Simulation summary

Formula & Space group & Case & Method & Remark & Result & experiment \\
\hline
rock salt zinc(II) oxide & Fm3̄m & - & r2SCAN meta-GGA & - & bulk modulus B 193 GPa & bulk modulus 191 GPa (powder, 300 K, X-ray P-V-T Birch-Murnaghan fit) \\
rhombohedral antimony(III) selenide & - & neutral interstitial Li atom (Liᵢ), 35-atom cell & PBE+D3(BJ) & - & max. displacement of host atoms 0.233 Å & - \\
hexagonal AuLaGe & P6₃mc & (112̄0) slab, 6.7 Å film & WC & - & electron work function 3.61 eV & - \\
ilmenite-type zinc metastannate & R3̄ & - & PBE+D3(BJ) & doubtful: it includes the strain energy of another functional's geometry & formation energy from the elements -1.59 eV/atom & - \\
β-GaS & P63/mmc & sheet, 4 layers & PBE+D3(BJ) & - & energy of cleavage 0.29 J m⁻² & - \\
CuO & P42/mmc & (101) surface, 5.1 Å film & r2SCAN meta-GGA & - & density of states within about 0.2 eV of the Fermi energy 0.572 states/eV per atom & - \\
titania (anatase) & - & (110) slab, 6.7 Å film & HSE06 hybrid DFT & - & ionization potential 7.52 eV & TiO2 (anatase, I41/amd): ionisation energy 7.3 eV (valence band maximum relative to vacuum) \\
rhombohedral Zr₃Si₃N₈ & R3 & neutral Si vacancy defect (v_Si), 28-atom cell & GGA-PBEsol & - & average displacement of first-nearest-neighbor atoms away from the defect site 0.435 Å; max. displacement of host atoms 0.967 Å & - \\
trigonal TiPt₆Si₂ & P3 & - & GGA-PBEsol & - & unit-cell parameter a 6.691 Å; c-axis lattice parameter 3.418 Å & - \\
cubic Na₆S₂O₈FCl & Fm3̄m & neutral Na self-interstitial (Naᵢ), 36-atom cell & PW91 & - & calculated width of the largest electronic gap close to EF 4.728 eV; calculated E_gap (HOMO-LUMO) 0.000 eV & - \\
tetragonal InLi₃ & I4/mmm & - & r2SCAN meta-GGA & - & unit-cell parameter a 4.195 Å; c-axis lattice parameter 8.332 Å & - \\
monoclinic ordered W₀.₅Mo₀.₅Si₂ & C2/m & - & MACE-MPA-0 (machine-learned potential) & - & bulk modulus B 278 GPa & - \\
β-indium monoselenide & - & under -4.5% of biaxial strain in the (0001) plane & DFT-LDA & - & calculated width of the largest electronic gap close to EF 0.955 eV; calculated E_gap (HOMO-LUMO) 0.955 eV & InSe (P63/mmc): band gap 1.34 eV (as the energy of the lowest free exciton, at 17 K, by optical absorption, on a single crystal) \\
orthorhombic Sn₂Pb₄Se₄TeS & Amm2 & - & MACE-MPA-0 (machine-learned potential) & - & formation energy from the elements -0.48 eV/atom & - \\
monoclinic Si₂CO₆ & C2 & B substitutional on C (B_C), 16.7% B & HSE06+D3(BJ)-ATM & - & calculated width of the largest electronic gap close to EF 7.233 eV; calculated E_gap (HOMO-LUMO) 0.806 eV; total spin magnetic moment of the cell 1 Bohr magnetons; maximum local spin moment 0.221 Bohr magnetons & - \\
Ge₅SiAsP₅ & - & neutral As-on-P antisite defect (As_P) (site 3 of 5) in a sheet, 36-atom cell & GGA-PBE & - & z_max − z_min of the atomic positions 5.019 Å; average displacement of first-nearest-neighbor atoms away from the defect site 0.022 Å; max. displacement of host atoms 0.041 Å & - \\